Computed values

cementite-type Pd₃Si
functional: revPBE
lattice constant a: 5.931 Å
unit cell dimension b: 7.656 Å
lattice parameter c: 5.328 Å
experiment: a = 5.735, b = 7.555, c = 5.26 Å (diffraction, on the paper's own axes)